When Mo2RhNi in Pmmm is calculated with LDA (remark: doubtful: it includes the strain energy of another functional's geometry), the formation energy is -0.10 eV per atom.
We ran rev-vdW-DF2 on rhombohedral graphite (C) in No. 166 (remark: without LO-TO splitting) and found that its highest zone-center phonon is 1551 cm⁻¹. In the lab, C (diamond, Fd-3m) shows a highest zone-centre phonon of 1332.3 cm⁻¹ (Raman).
We ran PET-OMAD-S (machine-learned potential) on alpha-cristobalite SiO2 in P41212 and found that its lowest optical phonon at the zone centre (negative if imaginary) is 34.55 cm⁻¹.
We ran r²SCAN on Ti2CuAg3 in P-6m2 (-0.75% biaxial strain in the (11-20) plane) (remark: without LO-TO splitting) and found that its highest zone-center phonon is 231 cm⁻¹.
When Pt1 Si1 Sn2 Sr1 in No. 107 (in the unit cell of BaPtSn2Si) is calculated with GGA-PBEsol, the lowest optical phonon at the zone centre (negative if imaginary) is 76.50 cm⁻¹.
We ran r²SCAN on In3 Sb2 Te6 Y1 in No. 8 and found that its longitudinal speed of sound in a polycrystal is 2.474 km/s, its transverse speed of sound in a polycrystal is 1.424 km/s and its elastic Debye temperature is 144.3 K.
We ran optPBE-vdW on K1 Li1 Te1 in No. 62 and found that its volume is 29.4 Å³ per atom. Experiment gives K1 Li1 Te1 (P4/nmm) a volume of 30.12 Å³/atom (diffraction).
We ran r2SCAN+D3(BJ) on S6 Sn2 Ti1 in No. 162 and found that its calculated smallest direct gap is 0.545 eV.
When Ag8 F6 S1 in No. 148 ((10-10) biaxial strain, ε = +1.5%) is calculated with HSE06, the calculated smallest direct gap is 1.291 eV.
We ran DD-RSH-CAM+SOC on Cu3 In1 O6 Y2 in No. 12 and found that its calculated band gap is 4.09 eV.
We ran GW (G0W0@HSE06) on Ba3SSe2 in P-3m1 (on the lattice of Pb3SSe2) and found that its calculated smallest direct gap is 3.067 eV.
When MgAlGaO4 in Imma is calculated with evGW0@r2SCAN, the calculated smallest direct gap is 6.430 eV.
When Al2 Lu1 Mg1 Pt2 in No. 164 (in the unit cell of MgLaPt2Al2) is calculated with HSE06, the calculated band gap is 0.00 eV.
We ran PET-OMat-S (machine-learned potential) on Cd1 Hg4 S8 Zn3 in No. 160 and found that its lowest optical phonon at the zone centre (negative if imaginary) is 17.84 cm⁻¹, its mean lattice thermal conductivity at 300 K is 1.277 W/(m K), its lattice thermal conductivity across the c axis at 300 K is 1.365 W/(m K), its lattice thermal conductivity along the c axis at 300 K is 1.100 W/(m K) and its mean lattice thermal conductivity at 300 K with a single isotope of each element is 1.287 W/(m K).
We ran GGA-PBEsol on Cl2 F1 Rb1 in No. 123 (uniaxial strain ∥ [100]: +0.5%) (remark: without LO-TO splitting) and found that its highest zone-center phonon is 442 cm⁻¹.
When As1 Bi1 Lu4 P1 Sb1 in No. 10 is calculated with MACE-MPA-0 (machine-learned potential), the lowest optical phonon at the zone centre (negative if imaginary) is 48.43 cm⁻¹.
When B3 MgSe ((111) biaxial strain, ε = +1.5%) is calculated with r²SCAN, the energy relative to the unstrained cell is 3.325 meV/atom and the mean in-plane stress, positive in tension is 1.359 GPa.
We ran r2SCAN+SOC on K2CdGeCl6 in R3 and found that its electron effective mass is 0.42 electron masses.
We ran HSE06 on F2 Sr1 in No. 62 and found that its calculated band gap is 9.41 eV.
When BaSn2O3 in C2/c is calculated with GGA-PBEsol (remark: without LO-TO splitting), the highest zone-center phonon is 597 cm⁻¹.
When ZrTiPdPtSi2 in I212121 is calculated with LDA, the volume is 17.1 Å³ per atom.
We ran PET-OMat-S (machine-learned potential) on In2TiAlSb2P2 in P1 and found that its lowest optical phonon at the zone centre (negative if imaginary) is 51.33 cm⁻¹.
We ran GGA-PBEsol on C3 Mo1 Si2 in No. 156 (remark: without LO-TO splitting) and found that its highest zone-center phonon is 790 cm⁻¹.
When Pb1 Sb1 Te3 in No. 11 is calculated with rVV10, the volume is 34.7 Å³ per atom.